DFT results

hafnium zirconium titanium oxide (HfZrTi₂O₈) [#89], -1.5% uniaxial strain along [110]; DFT-HSE06; calculated E_g^dir 4.619 eV
Si₆GeSn₅ [#8]; SCAN; calculated bandgap energy 0.15 eV
ordered CdSe₀.₂₅Te₀.₇₅ [#8], +2.4% biaxial strain in the (100) plane; DFT-PBE; calculated E_g^dir 0.382 eV
indium gallium aluminum nitride (In₂GaAl₃N₆) [#8], -1.2% uniaxial strain along [100]; DFT-PBEsol; volume per atom 12.1 A^3/atom
HfPtSi2 [Pmma]; DFT-PBE; volume per atom 16.4 A^3/atom
TiWNi2 [P4/mmm]; revPBE (remark: doubtful: it includes the strain energy of another functional's geometry); ΔE_f -0.09 eV atom⁻¹
chromium iron cobalt germanide (CrFeCo₄Ge₂) [#166]; DFT-PBEsol; lattice constant a 4.006 angstrom; unit-cell parameter c 19.59 angstrom; theoretical density 8.943 g/cm³; average distance from each atom to its closest neighbor 2.429 angstrom; min. Ge–1NN distance 2.426 angstrom; longest Ge bond length in the first coordination shell 2.858 angstrom
chromium indium germanide (Cr₅In₃Ge) [#165]; DFT-PBE; largest local magnetic moment (spin contribution) 3.050 μB
HfZrGe2O8 [I-4], -2% biaxial strain in the (001) plane; DFT-r2SCAN; out-of-plane strain normal to (001) 1.816 %
ordered Sn₀.₇₅Ge₀.₂₅O, free-standing 2D crystal; DFT-PBE; EA 2.71 eV
cubic perovskite potassium manganese trifluoride; PBEsol+U; volume per atom 15.0 A^3/atom; vs observed: volume = 14.66 Å³/atom (190 K, diffraction)
KAgBrI [#160], at 0.5 GPa; HSE06@PBE; calculated bandgap energy 3.26 eV